| compound | symmetry | case | theory | result | lab value |
|---|---|---|---|---|---|
| La4CoPdSn8 | Cm | - | vdW-DF-cx | density of states N(E) averaged over approximately EF ± 0.4 eV 0.589 states/eV per atom | - |
| rhombohedral Ti3CoS6 | R-3 | - | v2-sregTM | density of states N(E) averaged over approximately EF ± 0.4 eV 0.523 states/eV per atom | - |
| monoclinic HfTiCo2B6 | C2/m | external pressure of 2.5 GPa | PBEsol | density of states N(E) averaged over approximately EF ± 0.4 eV 0.270 states/eV per atom | - |
| Fe2Pd3 | Cmcm | spins up-down-up-down | LDA | density of states N(E) averaged over approximately EF ± 0.4 eV 1.274 states/eV per atom; highest spin magnetic moment among all atomic sites 2.740 μB; energy relative to the FM-initialized state 148.1 meV per Fe atom | - |
| cubic Co | P4132 | biaxially strained by -2.4% in the (001) plane | PBEsol | density of states N(E) averaged over approximately EF ± 0.4 eV 1.042 states/eV per atom; spin polarization around the Fermi energy -61.08 %; highest spin magnetic moment among all atomic sites 1.695 μB; strain energy Es 14.24 meV atom⁻¹; mean in-plane stress (negative in compression) -9.279 GPa | unstrained Co (P63/mmc): ordered moment 1.71 μB (powder, for Co) |
| tetragonal SnTiSe4 | P-42c | - | OFR2 | density of states N(E) averaged over approximately EF ± 0.4 eV 0.216 states/eV per atom | - |
| orthorhombic HfSnS2Te2 | Imma | biaxially strained by +2.4% in the (001) plane | LDA | density of states N(E) averaged over approximately EF ± 0.4 eV 0.388 states/eV per atom | - |
| tetragonal Ba5Mn5O13 | P4/m | lattice parameters set to Sr5Mn5O13 values | r²SCAN+rVV10 | density of states N(E) averaged over approximately EF ± 0.4 eV 0.081 states/eV per atom; spin polarization around the Fermi energy 99.99 %; highest spin magnetic moment among all atomic sites 3.237 μB | - |
| orthorhombic W4IrPtNi2Al8 | Fmm2 | - | LDA | density of states N(E) averaged over approximately EF ± 0.4 eV 0.489 states/eV per atom | - |
| Tl-2212 (Ba2CaCu2Tl2O8) | - | external pressure of 4 GPa | r²SCAN+rVV10 | density of states N(E) averaged over approximately EF ± 0.4 eV 0.142 states/eV per atom | - |
| monoclinic PdCu6Al7 | P2/m | - | r2SCAN | density of states N(E) averaged over approximately EF ± 0.4 eV 0.206 states/eV per atom | - |
| monoclinic RuBi2O6 | C2/m | biaxially strained by -0.8% in the (100) plane | PBEsol | density of states N(E) averaged over approximately EF ± 0.4 eV 0.328 states/eV per atom; strain energy Es 1.495 meV atom⁻¹; mean in-plane stress (negative in compression) -2.039 GPa | - |